DFT results

| Crystal | Space group | Method | Volume per atom [Å³/atom] | measured |
|---|---|---|---|---|
| α-cristobalite GeO2 | P41212 | DFT (LDA) | 13.7 | GeO2 (P42/mnm): volume 9.21 Å³/atom (diffraction) |